DFT results

1. Al2PAs (R3m), +2.4% biaxial strain in the (0001) plane: GFN1-xTB (tight binding) cell volume per atom 22.2 Å3/atom
2. AlTaS₄ (Cmmm): PBEsol cell volume per atom 19.4 Å3/atom
3. cubic perovskite PbSnO₃, started as Pm-3m: LDA cell volume per atom 13.0 Å3/atom; vs measured: PbSnO3 (Fd-3m): volume 15.39 Å³/atom (diffraction)
4. ZnHgSeTe (P3m1): r²SCAN cell volume per atom 29.0 Å3/atom
5. Ta₂O₅ (Cmmm): MACE-MPA-0 (machine-learned potential) cell volume per atom 14.2 Å3/atom; vs measured: Ta2O5 (Pmmm): volume 12.73 Å³/atom (diffraction)
6. BaSr₂Zr₃O₉ (P4/mmm): r²SCAN cell volume per atom 14.5 Å3/atom
7. VNb2CN2 (Immm): PBE (remark: doubtful) cell volume per atom 10.3 Å3/atom
8. brownmillerite Sr₂In₂O₅ (Ima2), +1.6% uniaxial strain along [100]: MACE-MPA-0 (machine-learned potential) cell volume per atom 16.3 Å3/atom; vs measured: unstrained Sr2In2O5 (Ima2): volume 15.46 Å³/atom (diffraction)
9. Al₂PSb (P3m1): CHGNet 0.3.0 (machine-learned potential) cell volume per atom 24.5 Å3/atom
10. cubic perovskite KMnF3 (Pm-3m): MACE-MPA-0 (machine-learned potential) cell volume per atom 15.6 Å3/atom; vs measured: volume 14.65 Å³/atom (293 K, diffraction)
11. SiC (P3m1), -0.75% biaxial strain in the (0001) plane: EDIP (force field) cell volume per atom 10.3 Å3/atom; vs measured: unstrained SiC (R3m): volume 10.36 Å³/atom (diffraction)
12. V3Cu3C (Fd-3m): PBE cell volume per atom 11.9 Å3/atom
13. K₂WCl₆ (Fm-3m), at 1 GPa: SevenNet-l3i5 (machine-learned potential) cell volume per atom 26.4 Å3/atom
14. Pt₆GaPb (P4/mmm): PET-OMat-S (machine-learned potential) cell volume per atom 16.5 Å3/atom
15. Ga₂AlAs₃ (P3m1): PBE cell volume per atom 23.7 Å3/atom
16. Tl₂CdGeTe₄ (I-42m), -1% uniaxial strain along [001]: PBE cell volume per atom 33.9 Å3/atom; vs measured: unstrained Tl2CdGeTe4 (I-42m): volume 31.08 Å³/atom (175 K, diffraction)
17. Au₃Ag₅ (Pm), +1% uniaxial strain along [100]: EAM (force field) cell volume per atom 17.0 Å3/atom
18. Ga₂InB₃N₆ (R3), at 3 GPa: rev-vdW-DF2 cell volume per atom 11.0 Å3/atom
19. m-ZrO₂, -4.5% biaxial strain in the (001) plane: PET-MAD-S 1.6+D3(BJ) (machine-learned potential) cell volume per atom 11.2 Å3/atom; vs measured: unstrained ZrO2 (P21/c): volume 11.73 Å³/atom (298 K, diffraction)
20. HfTi₄Se₁₀ (P-3m1), +1.2% biaxial strain in the (0001) plane: optB88-vdW cell volume per atom 23.4 Å3/atom
21. ScN (P-6m2): rev-vdW-DF2 cell volume per atom 11.7 Å3/atom; vs measured: ScN (Fm-3m): volume 11.46 Å³/atom (diffraction)
22. TaNbCN (Pm): PBE cell volume per atom 13.7 Å3/atom
23. BaSi (Cmcm), +3% biaxial strain in the (001) plane: PBEsol cell volume per atom 31.9 Å3/atom; vs measured: unstrained BaSi (Cmcm): volume 30.97 Å³/atom (diffraction)
24. PtNi₃GeSi₃ (Pm), +1% biaxial strain in the (001) plane: PBE cell volume per atom 13.6 Å3/atom